DFT results

Zn2As3I (space group C2/c), +1.5% strain along [010], no Poisson relaxation by PBE+D3 → calculated smallest valence-to-conduction band gap at the same k-point 1.162 eV
MgZnAl4O8 (space group F-43m) by r²SCAN → calculated smallest valence-to-conduction band gap at the same k-point 5.221 eV
WSSe (space group P-3m1), (0001) biaxial strain, ε = -2.4% by HSE06@PBE → calculated smallest valence-to-conduction band gap at the same k-point 2.481 eV [measured: WSSe (alloy, P63/mmc): optical gap 1.77 eV (1 layer, micro-photoluminescence peak)]
BaSrTi2O6 (BST50) (space group R3m), (0001) biaxial strain, ε = +0.75% by PW91 → calculated smallest valence-to-conduction band gap at the same k-point 2.159 eV [measured: BaSrTi2O6 (alloy, Pm-3m): smallest direct gap 3.96 eV (film, optical transmittance)]
Ca2TiSnO6 (space group P4/mmm) by LDA → calculated smallest valence-to-conduction band gap at the same k-point 2.381 eV
Ag2FBr (space group P4/nmm) by HSE06@PBE → calculated smallest valence-to-conduction band gap at the same k-point 3.004 eV
PBr3 (phosphorus tribromide) (space group P63) by rev-vdW-DF2 → calculated smallest valence-to-conduction band gap at the same k-point 2.885 eV
In4P2AsSb (space group P-4m2), at 4 GPa by HSE06 → calculated smallest valence-to-conduction band gap at the same k-point 0.753 eV